We ran GGA-PBEsol on SrCaCdP2 (space group Cmc21, No. 36) and found that its polycrystalline shear wave velocity is 2.820 km s⁻¹ and its Debye temperature (elastic) is 321.6 K. When an iron-for-boron substitution in c-BP (1 out of 27) is calculated with SevenNet-0 (machine-learned potential), the energy of substitution is 1.44 eV. We ran LDA on the MgAgBi (110) surface (space group F-43m, No. 216) (21.1 Å thick) (remark: doubtful: it includes the strain energy of another functional's geometry) and found that its γ_surf is 0.69 J/m². We ran LC-ωPBE on a molybdenum-for-arsenic substitution (6-fold site) in alpha-As2Te3 (space group C2/m, No. 12) (doped with 8.33% molybdenum) and found that its calculated largest spacing between adjacent energy levels near the Fermi level is 4.897 eV, its calculated electronic gap between occupied and empty levels is 4.897 eV, its net spin magnetic moment per cell is 3 μ_B and its maximum spin magnetic moment on a single atom is 2.499 μ_B. Measurements on undoped As2Te3 (C2/m) find a band gap of 1.0 eV (298 K). When MnCoGe (space group Pnma, No. 62) is calculated with r²SCAN, the density of electronic states g(E) within roughly 0.4 eV on either side of the Fermi level is 0.310 states/eV per atom, the spin polarization near the Fermi level is 17.09 % and the maximum spin magnetic moment on a single atom is 3.603 μ_B. As measured, MnCoGe (Pnma) has an ordered moment of 3.54 μB (for Mn, 1.2 K, neutron powder diffraction). When InGa3AlP3As2 (space group C222, No. 21) is calculated with GGA-PBEsol (remark: doubtful: it relaxed to a cell whose proportions differ from the given one's by over 8%), the electron effective mass m* is 0.08 mₑ. When a film with its surfaces parallel to the (11-20) planes of YbHg2 (film thickness ~10 Å) is calculated with GGA-PBEsol, the length of lattice vector a is 3.391 angstrom, the lattice constant b is 8.453 angstrom, the mean nearest-neighbour distance is 2.969 angstrom and the geometric thickness (center to center of the outermost atoms) is 7.687 angstrom. We ran HSE on a silicon-for-boron substitution in HZn2BO4 (space group P21, No. 4) (doped with 12.5% silicon) and found that its length of lattice vector a is 5.798 angstrom, its lattice constant b is 4.964 angstrom, its lattice parameter c is 7.168 angstrom, its ⟨d⟩ from the doped site to its 3 NNs is 1.626 angstrom and its relative change in volume per atom is 1.305 %. We ran r²SCAN+rVV10 on the perovskite LuGaO3 (100) surface (space group Pnma, No. 62) (11.0 Å thick) and found that its γ_surf is 1.77 J/m². When keatite (SiO2) (space group P43212, No. 96) is calculated with HSE (remark: doubtful: it includes the strain energy of another functional's geometry), the formation energy per atom is -2.92 eV/atom. In the lab, SiO2 (P3121) shows a formation enthalpy of -910.9 kJ/mol (298 K, Kubaschewski thermochemical tables). When CaAlGaB2O7 (space group R3c, No. 161) is calculated with SCAN (remark: doubtful: it includes the strain energy of another functional's geometry), the formation energy per atom is -2.87 eV/atom. We ran BEEF-vdW on the MnFe2PdNi2 (110) surface (space group P4/mmm, No. 123) (5.5 Å thick) and found that its net magnetic moment μ is 1.92 μB per atom. We ran LDA on the LaCuAlSi2 (100) surface (space group I-4m2, No. 119) (8.1 Å thick) (remark: doubtful) and found that its density of electronic states g(E) within roughly 0.2 eV on either side of the Fermi level is 0.356 states/eV per atom. We ran GGA-PBEsol on a neutral sodium-site vacancy in NaICl2 (space group R-3m, No. 166) (28 atoms per supercell, pure elements as reference) and found that its E_form is 3.39 eV. We ran GGA-PBEsol on Ba2VS4 (space group I4/mmm, No. 139) and found that its density of electronic states g(E) within roughly 0.4 eV on either side of the Fermi level is 0.408 states/eV per atom, its spin polarization near the Fermi level is 59.43 % and its maximum spin magnetic moment on a single atom is 0.743 μ_B. We ran BEEF-vdW on the ScMnGe (100) surface (space group P4/nmm, No. 129) (9.5 Å thick) and found that its work function is 4.11 eV. We ran GGA-PBEsol on the AgIn4 (110) surface (space group I4/m, No. 87) (4.9 Å thick) and found that its γ_surf is 0.50 J/m². We ran GGA-PBEsol on the Au5Ag4Zn (101) surface (space group P4/mmm, No. 123) (11.4 Å thick) and found that its calculated band gap is 0.00 eV. When a zinc-for-copper substitution in ZrCuGeAs (space group P4/nmm, No. 129) (1 out of 8) is calculated with LDA, the density of electronic states g(E) within roughly 0.4 eV on either side of the Fermi level is 0.253 states/eV per atom. When BiGaO3 (space group Pnma) is calculated with SevenNet-0 (machine-learned potential) (remark: without LO-TO splitting), the highest-frequency Γ mode without LO–TO splitting is 616 cm-1. When the FeRh4Si2 (10-11) surface (space group R-3m, No. 166) (10.4 Å thick) is calculated with r²SCAN, the γ_surf is 2.15 J/m². When the Zr2Pt2AlBi (110) surface (space group I-42d, No. 122) (6.7 Å thick) is calculated with PET-OMat-S+D3(BJ) (machine-learned potential), the γ_surf is 1.95 J/m². We ran HSE on a neutral V-on-Rh antisite in Hf2V3Rh (space group R-3m) (24-atom cell) and found that its density of electronic states g(E) within roughly 0.4 eV on either side of the Fermi level is 0.925 states/eV per atom. We ran r²SCAN+SOC on a neutral scandium-site vacancy in Sc2HfB6 (space group P6/mmm, No. 191) (27 atoms per supercell, pure elements as reference) and found that its E_form is 5.29 eV. When HfTaCN (space group P3m1, No. 156) is calculated with r²SCAN+D3(BJ), the density of electronic states g(E) within roughly 0.2 eV on either side of the Fermi level is 0.183 states/eV per atom and the mean Fermi speed is 4.971 10⁵ m/s. We ran GGA-PBEsol on SrPtAl3 (space group Fmm2, No. 42) and found that its cell volume per atom is 20.4 Å^3/atom. When a silicon-for-aluminum substitution in BaCuZnAl (space group R3m, No. 160) (1 out of 8) is calculated with N12 (remark: doubtful: it includes the strain energy of another functional's geometry), the energy of substitution is -0.18 eV. We ran vdW-DF2 on Sc substituting for Co in B2 CoFe (space group Pm-3m) (12.5% Sc) and found that its density of electronic states g(E) within roughly 0.4 eV on either side of the Fermi level is 0.940 states/eV per atom, its spin polarization near the Fermi level is -63.34 %, its net spin magnetic moment per cell is 31.89 μ_B and its maximum spin magnetic moment on a single atom is 2.612 μ_B. We ran HSE on a tin-for-bismuth substitution in β-CsBiS2 (1 out of 8) and found that its calculated largest spacing between adjacent energy levels near the Fermi level is 1.361 eV and its calculated electronic gap between occupied and empty levels is 0.000 eV. In the lab, undoped CsBiS2 (β, CsSbS2 type, P21/c) shows a band gap of 1.43 eV. When the (110) surface of Fr2NaAsBr6 (space group Fm-3m) (15.6 Å film) is calculated with HSE, the calculated direct band gap is 3.486 eV. We ran HISS on the LuAgTe2 (100) surface (space group P-421m, No. 113) (3.4 Å thick) and found that its calculated direct band gap is 2.048 eV. We ran RS-DDH on Fe substituting for Ga in ScGa2AlN4 (space group Cmmm) (1 in 8) and found that its calculated largest spacing between adjacent energy levels near the Fermi level is 1.643 eV, its calculated electronic gap between occupied and empty levels is 1.643 eV, its net spin magnetic moment per cell is 5 μ_B and its maximum spin magnetic moment on a single atom is 3.956 μ_B.